Computed values

[DD-r2SCANH] CH3N3O2S (space group P-1), +1% strain applied along the [001] axis: calculated band gap = 8.23 eV
[HSE06@PBE] In4GaAlN6 (space group P3): calculated band gap = 1.42 eV
[HSEsol] Lu2S3 (space group Pnma), constrained to the Bi2S3 lattice: calculated band gap = 2.58 eV [measured: unstrained Lu2S3 (R-3c): band gap 3.44 eV (295 K, optical absorption edge)]
[DD-r2SCANH] InAl5P5Sb (space group Cm): calculated band gap = 1.57 eV
[HSE06] Ba4HgPb2 (space group R-3m), on the lattice of Sr4HgPb2: calculated band gap = 0.27 eV
[HSE06] PbCuAsS4 (space group C2): calculated band gap = 0.00 eV
[PBEsol] Mo2RuCo3 (space group R-3m): calculated band gap = 0.00 eV
[PBEsol] Hg2Mg3S4Se (space group I-4m2): calculated band gap = 1.29 eV